| compound | space group | system | method | remark | result | lab value |
|---|---|---|---|---|---|---|
| La4SnPb3O4 | I4mm | - | GGA-PBEsol | - | compression modulus 63 GPa | - |
| VW3CN3 | P-6m2 | - | BEEF-vdW | - | formation energy per atom -0.39 eV per atom | - |
| Zn7Se2Te5 | C2/m | - | GGA-PBEsol | - | average nearest-neighbor distance at the 6-coordinate Zn site 2.901 Å | - |
| gold bismuth telluride (AuBiTe2) | R-3m | on the lattice of InBiTe2 | GAM | - | N(E) within ~0.2 eV of EF 0.471 states/eV per atom; ⟨vF⟩ 3.682 10⁵ m/s | - |
| Sc-Hf-Ir compound Sc2HfIr2 | P-3m1 | +0.75% uniaxial strain along [11-20] | HSE12s | - | volume 19.7 Å3/atom | - |
| Na2Al2SeS3 | P1 | - | PET-OMat-S (machine-learned potential) | - | shear sound speed (polycrystalline) 2.139 km/s; Debye characteristic temperature from elastic data 243.7 K | - |
| V-Mn-Al compound V2Mn3Al | Cmmm | - | GGA-PBEsol | doubtful | N(E) within ~0.2 eV of EF 0.613 states/eV per atom; spin polarization ratio near the Fermi energy -72.62 %; shear modulus (VRH average) 118.0 GPa; Hill Young's modulus EH 299.6 GPa; highest spin moment of any atom 1.014 μ_B; Hill-averaged Poisson ratio 0.270 | - |
| yttrium tin carbide (Y2SnC) | R-3m | - | r²SCAN | - | N(E) within ~0.2 eV of EF 0.277 states/eV per atom; ⟨vF⟩ 6.556 10⁵ m/s | - |
| CsBeBrCl2 | Cc | +2.4% uniaxial strain along [100], other dimensions held | r2SCANh | - | theoretical band gap Eg 6.41 eV | - |
| Ti-Al compound TiAl3 | Pm-3m | at 12 GPa | GGA-PBEsol | - | volume 14.1 Å3/atom | - |
| magnesium beryllium cadmium telluride (Mg2BeCd3Te6) | P3m1 | - | HSE06 | - | theoretical band gap Eg 1.98 eV | - |
| Sr-Cu-Pb compound SrCuPb | P63/mmc | - | GGA-PBEsol | - | volume 26.2 Å3/atom | - |
| hafnium titanium silicide (HfTi2Si6) | C222 | - | r²SCAN | - | crystallographic density Dx 5.554 g/cm3; average nearest-neighbor distance 2.580 Å; lattice parameter along the a axis 4.818 Å; length of lattice vector b 8.267 Å; c-axis length 6.646 Å; average nearest-neighbor distance at the 10-coordinate Ti site 2.704 Å | - |
| 1T-TaTe2 | P-3m1 | - | optB86b-vdW | - | theoretical band gap Eg 0.00 eV | TaTe2 (C2/m): band gap 0 eV (metallic, no gap) |
| niobium silver carbide (Nb2AgC) | R-3m | - | r²SCAN | - | N(E) within ~0.2 eV of EF 0.479 states/eV per atom; ⟨vF⟩ 4.646 10⁵ m/s | - |
| strontium gallium oxide (SrGa2O4) | Fd-3m | - | r2SCAN+D4 | - | total (electronic + ionic) dielectric constant 12.1 | SrGa2O4 (phase not stated): static permittivity 9.2 (ceramic, at microwave frequency, sintered at 1275 C) |